With PBE, we obtain for pyrite-type palladium disulfide in Pa$\bar{3}$, No. 205 a volume of 18 Å³ per atom. In the lab, PdS2 (Pbca) shows a volume of 18.99 Å³/atom (diffraction).
With PBEsol, we obtain for RuNiCu$_4$Al$_6$ in P2/m, No. 10 a volume of 14 Å³ per atom.
Calculations on L10 PtZn (+1% biaxial strain in the (001) plane) with PBE yield a volume of 15 Å³ per atom. As measured, unstrained PtZn (P4/mmm) has a volume of 14.40 Å³/atom (diffraction).
With SevenNet-l3i5 (machine-learned potential), we obtain for MgZnO$_2$ in R$\bar{3}$m, No. 166 (+0.75% biaxial strain in the (0001) plane) a volume of 10 Å³ per atom.
With PBE, we obtain for HfZrMoN$_3$ in P3m1, No. 156 a volume of 11 Å³ per atom.
With r2SCAN, we obtain for SnSi3O8 in P-4m2 a volume of 19 Å³ per atom.
Calculations on MoNiP$_2$ in P$\bar{3}$m1, No. 164 with PET-OMat-S (machine-learned potential) yield a volume of 14 Å³ per atom.
Calculations on NaNbS2 in P63/mmc (-2.25% biaxial strain in the (0001) plane) with rVV10 yield a volume of 18 Å³ per atom. In the lab, unstrained NaNbS2 (P63/mmc) shows a volume of 17.81 Å³/atom (diffraction).
With PBE+D3(BJ), we obtain for In$_3$GaSe$_4$ in P3m1, No. 156 (+2% biaxial strain in the (0001) plane) a volume of 29 Å³ per atom.
With PBEsol, we obtain for ZnZrH6 in R-3m (at 10 GPa) a volume of 6 Å³ per atom.
With LDA, we obtain for Pd$_2$AuAg in Fm$\bar{3}$m, No. 225 a volume of 15 Å³ per atom.
Calculations on K$_2$PdBr$_4$ (dipotassium tetrabromopalladate) in P4/mmm, No. 123 with PBEsol yield a volume of 33 Å³ per atom. Measurements on it find a volume of 33.79 Å³/atom (diffraction).
With SevenNet-0+D3(BJ) (machine-learned potential), we obtain for MgCd$_2$ZnSe$_4$ in P3m1, No. 156 a volume of 26 Å³ per atom.
Calculations on InAl3O6 in Cm with PBE yield a volume of 11 Å³ per atom.
Calculations on MgGaAlO$_4$ in Imma, No. 74 (-2% biaxial strain in the (001) plane) with PBE yield a volume of 10 Å³ per atom.
Calculations on KLaRuO4 in I4mm (+1.5% biaxial strain in the (001) plane) with revPBE yield a volume of 14 Å³ per atom.
Calculations on A15 Nb$_3$Si in Pm$\bar{3}$n, No. 223 with PW91 yield a volume of 17 Å³ per atom. Experiment gives Nb3Si (Pm-3m) a volume of 18.79 Å³/atom (diffraction).
With PBEsol, we obtain for TiPdSi$_2$ in P2$_1$/m, No. 11 (+1.2% biaxial strain in the (100) plane) a volume of 15 Å³ per atom.
Calculations on ZrHfO$_4$ in I$\bar{4}$m2, No. 119 (-1.5% biaxial strain in the (001) plane) with PBEsol yield a volume of 14 Å³ per atom.
With PET-OMat-S (machine-learned potential), we obtain for SnGeSi6 in P1 a volume of 22 Å³ per atom.
Calculations on O-form phosphoric anhydride with SevenNet-l3i5+D3(BJ) (machine-learned potential) yield a volume of 13 Å³ per atom. As measured, it has a volume of 12.45 Å³/atom (diffraction).
Calculations on Ga$_4$AsSb$_3$ in Cm, No. 8 (at 1 GPa) with LDA yield a volume of 26 Å³ per atom.
With PBEsol, we obtain for CuCl (copper monochloride) in Fm$\bar{3}$m, No. 225 a volume of 16 Å³ per atom. In experiments on CuCl (P63mc), the volume is 21.25 Å³/atom (diffraction).
Calculations on Zr$_2$CN in P4/mmm, No. 123 (at 8 GPa) with PBEsol yield a volume of 12 Å³ per atom.
Calculations on GaAl$_2$As$_3$ in Cmcm, No. 63 (at 6 GPa) with PBE yield a volume of 21 Å³ per atom.
Calculations on LaPt$_2$GeSn in Pmm2, No. 25 with PBEsol yield a volume of 21 Å³ per atom.
Calculations on hexagonal cadmium(II) telluride with optB88-vdW yield a volume of 37 Å³ per atom. Experiment gives CdTe (F-43m) a volume of 34.01 Å³/atom (diffraction).
With r2SCAN, we obtain for MgSiN2 in R3m a volume of 11 Å³ per atom.
With r2SCAN, we obtain for La$_3$Ti$_2$AlO$_9$ in P4/mmm, No. 123 (-1% biaxial strain in the (100) plane) a volume of 12 Å³ per atom.
With r2SCAN+D3(BJ), we obtain for Ga$_2$PAs in P3m1, No. 156 a volume of 21 Å³ per atom.
With PBE+U, we obtain for CuFeF$_3$ in P2$_1$/c, No. 14 a volume of 13 Å³ per atom.
With PBE, we obtain for Mg2HfSnO6 in P4/mmm a volume of 13 Å³ per atom.